Simulation summary

MnIr3Al2 in P-3m1 was studied in MACE-MPA-0 (machine-learned potential), where its volume equals 13.8 Å³ per atom.
In the lab, LiO (P63/mmc) at ambient pressure shows a volume of 8.37 Å³/atom (diffraction). Within r²SCAN-L, dilithium peroxide (LiO) in P42/mnm (at 3 gigapascals) is found to have a volume of 9.0 Å³ per atom.
ZrTi5O3 in P31m was studied in HSE06, where its volume equals 12.6 Å³ per atom.
Al6P3AsSb2 in P3m1 (-0.5% uniaxial strain parallel to [0001]) was studied in PBEsol, where its volume equals 23.5 Å³ per atom.
InB3Sb4 in Cm was studied in r2SCAN, where its volume equals 21.8 Å³ per atom.
In the lab, ScPo (P63/mmc) shows a volume of 26.50 Å³/atom (diffraction). scandium polonide (ScPo) in P63/mmc was studied in optB88-vdW, where its volume equals 28.5 Å³ per atom.
BaSrAgBi in F-43m (at 6 gigapascals) was studied in rSCAN, where its volume equals 30.5 Å³ per atom.
Within r2SCAN, CoNiAl2 in Pmc21 is found to have a volume of 11.8 Å³ per atom.
In2Ga3P2As3 in Imm2 (under biaxial strain of -1% in the (001) plane) was studied in HSE06, where its volume equals 23.7 Å³ per atom.
Experimentally, unstrained K2HgSnSe4 (I-42m) has a volume of 28.27 Å³/atom (diffraction). Within r²SCAN+rVV10, K2HgSnSe4 in I-42m (under biaxial strain of -1.5% in the (001) plane) is found to have a volume of 27.5 Å³ per atom.
Within r2SCAN, YAgAs in P63/mmc is found to have a volume of 21.0 Å³ per atom.
Ga3As2Sb in P3m1 was studied in SCAN, where its volume equals 24.7 Å³ per atom.
KScTe2 in R3m was studied in PBEsol, where its volume equals 31.4 Å³ per atom.
V2Rh2ZnIn in P4mm was studied in HSE06, where its volume equals 15.3 Å³ per atom.
SrMo2Ge2C in P4/mmm was studied in r²SCAN+SOC, where its volume equals 17.2 Å³ per atom.
KBiTe2 in R-3m was studied in PBEsol, where its volume equals 35.9 Å³ per atom.
Within PET-OMat-S (machine-learned potential), chalcopyrite AuInTe2 is found to have a volume of 34.5 Å³ per atom.
Within MS1, NiAl4 in I4/mmm is found to have a volume of 14.6 Å³ per atom.
TaNb2Ga in P4/mmm was studied in r²SCAN+rVV10, where its volume equals 17.0 Å³ per atom.
Within PBEsol, YPdAs in Pnma is found to have a volume of 18.6 Å³ per atom.
Within SevenNet-l3i5 (machine-learned potential), LiCuF2 in R-3m is found to have a volume of 11.1 Å³ per atom.
Within LDA, GaB4As4Sb in I-4 is found to have a volume of 15.6 Å³ per atom.
Within BEEF-vdW, Ge5S2Se3 in I4/mmm is found to have a volume of 22.7 Å³ per atom.
Within SOGGA, BaMgF2 in R-3m is found to have a volume of 22.9 Å³ per atom.
Ga4AlP4As in Imm2 was studied in r²SCAN+SOC, where its volume equals 20.8 Å³ per atom.
Within PET-OMAD-S (machine-learned potential), AgPt in P4/nmm ((4,4) superlattice) is found to have a volume of 15.7 Å³ per atom.
Within HSE06, InAl4SbAs4 in Imm2 is found to have a volume of 25.2 Å³ per atom.
Hf2RuAl3 in R-3m was studied in HSE06, where its volume equals 16.7 Å³ per atom.
Within PET-OMat-S (machine-learned potential), VNi5 in Cmmm is found to have a volume of 11.0 Å³ per atom.
TiNbGaC in P63mc was studied in r²SCAN+SOC, where its volume equals 14.0 Å³ per atom.
antiperovskite Mg3NSb (at 6 gigapascals) was studied in r2SCAN, where its volume equals 15.4 Å³ per atom.
Within PBEsol, In3GaAlN5 in R3m (-3% biaxial strain in the (10-10) plane) is found to have a volume of 13.1 Å³ per atom.